DFT results

NbCu$_{2}$KS$_{4}$ (Ama2, #40); r2SCAN+rVV10; incompressibility 29 GPa
Ti4Co4Si7 (I4/mmm); r2SCAN; incompressibility 199 GPa
monoclinic MoGd$_{2}$O$_{6}$; r2SCAN; incompressibility 119 GPa
Zr2Rh5Ga (P4/mmm); r2SCAN; incompressibility 213 GPa
BaSrAuN (R3m); r2SCAN; incompressibility 43 GPa
cuspidine-type Ga$_{2}$Gd$_{4}$O$_{9}$; r2SCAN; incompressibility 117 GPa
Ba$_{2}$H$_{3}$Br (P$\bar{3}$m1, #164); r2SCAN; incompressibility 32 GPa
B2 MnZn (Pm-3m); r2SCAN; incompressibility 94 GPa
MoTl$_{2}$Cl$_{6}$ (I4/mmm, #139); r2SCAN; incompressibility 19 GPa
magnesium metaborate (I$\bar{4}$, #82); r2SCAN; incompressibility 179 GPa
lithium aluminum diselenide (Pna2$_{1}$, #33); r2SCAN+rVV10; incompressibility 42 GPa
orthorhombic antiperovskite Ca$_{3}$AsN; r2SCAN+rVV10; incompressibility 67 GPa
Fe$_{3}$B$_{2}$ (P4/mbm, #127); r2SCAN; incompressibility 233 GPa
paraelectric SbSI (Pnma); r2SCAN+rVV10; incompressibility 22 GPa
Mg2B2O5 (P21/c); r2SCAN; incompressibility 130 GPa
Ti5NbC5 (C2/m); r2SCAN; incompressibility 235 GPa
PdV$_{2}$C (P6$_{3}$/mmc, #194); r2SCAN; incompressibility 223 GPa
tristrontium aluminate (R$\bar{3}$, #148); r2SCAN; incompressibility 104 GPa
Heusler SnMnCo$_{2}$; r2SCAN; incompressibility 173 GPa
Hf2Zr2O (P-3m1); r2SCAN; incompressibility 133 GPa
iron diboride (Pnma, #62); PBEsol; incompressibility 333 GPa
Ga$_{3}$Pd$_{2}$Pr (P6/mmm, #191); PBEsol; incompressibility 121 GPa
α-arsenic(III) selenide; r2SCAN+rVV10; incompressibility 21 GPa; vs measured: As2Se3 (amorphous): bulk modulus 14 GPa
B2 CoTi (Pm$\bar{3}$m, #221); r2SCAN; incompressibility 161 GPa; vs measured: bulk modulus 154 GPa
Zr$_{4}$AsTe$_{5}$ (C2/m, #12); r2SCAN+rVV10; incompressibility 58 GPa
zinc-blende aluminium phosphide (F$\bar{4}$3m, #216); r2SCAN; incompressibility 90 GPa; vs measured: bulk modulus 95 GPa
CdBeGe$_{2}$As$_{4}$ (I$\bar{4}$, #82); r2SCAN+rVV10; incompressibility 70 GPa
Cd3BeTe4 (P-43m); r2SCAN+rVV10; incompressibility 46 GPa
B-type yttrium(III) oxide; r2SCAN; incompressibility 154 GPa; vs measured: bulk modulus 159 GPa (powder, pressure-volume equation of state)
In$_{3}$Ir$_{2}$Ba (Cmcm, #63); r2SCAN+rVV10; incompressibility 86 GPa
Sr2MnTeO6 (P21/c); r2SCAN+U; incompressibility 134 GPa
GaBe$_{2}$CuSe$_{4}$ (I$\bar{4}$, #82); r2SCAN; incompressibility 75 GPa